TaWS4, nanosheet, +1.2% biaxial strain in its plane by PBE => softest optical mode frequency at q = 0 (negative if unstable) 111.4 cm⁻¹
FeAl (space group Pm-3m), +2% biaxial strain in the (001) plane, other dimensions held by PBEsol => computed bandgap 0.00 eV [expt.: unstrained FeAl (Pm-3m): band gap 0 eV (metallic, no gap)]
Nb2SiN (space group P4/mmm), +2.25% shear strain between [110] and [001] by r2SCAN => mean NN distance 2.390 Å, min. Si–1NN distance 2.390 Å, maximum first-shell bond length around silicon 2.430 Å
monoclinic NiCu5 (space group C2/m), -0.75% biaxial strain in the (001) plane by EAM (force field) => E_strained − E_unstrained 1.223 meV atom⁻¹, mean biaxial stress (tension positive) -2.261 GPa
tetragonal NbNO (space group I41md), at 8 GPa by RPBE => hole effective mass m_h* harmonically averaged over directions 0.482 m_e
PbZn3SeSTe2 (space group Cm) by PET-OMat-S (machine-learned potential) => softest optical mode frequency at q = 0 (negative if unstable) 34.73 cm⁻¹
NiPtCuAl (space group F-43m) by PBE => atomic volume 13.1 Å³/atom
orthorhombic CoPtNi (space group Imm2) by PBE => total magnetic moment per atom 0.97 μB/atom
orthorhombic ordered In0.25Ga0.75As (space group Amm2) by GFN1-xTB (tight binding) (remark: without LO-TO splitting) => ω_max(Γ) 235 cm⁻¹
4H-Au (space group P63/mmc) by EAM (force field) => atomic volume 17.0 Å³/atom [expt.: Au (Fm-3m): volume 16.88 Å³/atom (293 K, diffraction)]
trigonal In2Ga4N3As3 (space group P3m1) by PBE => crystal density 6.069 g/cm³, mean NN distance 2.300 Å, unit cell dimension a 3.142 Å, c-axis length 24.82 Å, average N-site bond length (4 nearest neighbors) 1.969 Å
ZnTiO3 (space group Pm-3m), at 8 GPa by PBE (remark: doubtful) => mean density of states in a window of roughly ±0.2 eV centred on E_F 0.069 states/eV per atom
cubic cadmium(II) selenide (CdSe) (space group Fm-3m) by PBEsol (remark: doubtful) => atomic volume 22.2 Å³/atom [expt.: CdSe (P63mc): volume 28.05 Å³/atom (diffraction)]
beta-Si3N4 (space group P63/m), started as P63/m by mBJ => computed direct gap E_g,dir 5.896 eV [expt.: Si3N4 (Fd-3m): band gap 4.85 eV (powder, soft X-ray emission and absorption)]
monoclinic TaPt2Te6 (space group C2/m) by rev-vdW-DF2 => mean density of states in a window of roughly ±0.2 eV centred on E_F 0.521 states/eV per atom
ZrSi4C3Ge2 (space group P3m1) by LDA (remark: doubtful) => mean density of states in a window of roughly ±0.2 eV centred on E_F 0.283 states/eV per atom
Pd4SiGe3 (space group Pm) by LDA => atomic volume 15.3 Å³/atom
monoclinic ordered Si0.5Ge0.5 (space group C2/m), +1.5% biaxial strain in the (100) plane by Tersoff (force field) => atomic volume 21.7 Å³/atom
trigonal In3BN4 (space group P3m1) by MACE-MPA-0 (machine-learned potential) => softest optical mode frequency at q = 0 (negative if unstable) -243.8 cm⁻¹
rhombohedral trisodium thioantimonite (Na3SbS3) (space group R3c) by PET-OMat-S+D3(BJ) (machine-learned potential) (remark: without LO-TO splitting) => ω_max(Γ) 328 cm⁻¹ [expt.: Na3SbS3 (P213): highest zone-centre phonon 334 cm⁻¹ (powder, FT-Raman)]
hexagonal Li2PbSi (space group P63/mmc), at 0.5 GPa by PBE => atomic volume 22.1 Å³/atom
monoclinic ordered GaP0.5As0.5 (space group Pm), +2.4% biaxial strain in the (010) plane by SevenNet-l3i5 (machine-learned potential) => E_strained − E_unstrained 10.20 meV atom⁻¹, mean biaxial stress (tension positive) 3.028 GPa
monoclinic SnSiGe (space group Cm) by SevenNet-l3i5 (machine-learned potential) (remark: without LO-TO splitting) => ω_max(Γ) 351 cm⁻¹
trigonal VSnSe4 (space group P-3m1) by LDA => mean density of states in a window of roughly ±0.2 eV centred on E_F 0.458 states/eV per atom, spin polarization near the Fermi level 63.16 %, maximum spin magnetic moment on a single atom 1.174 μ_B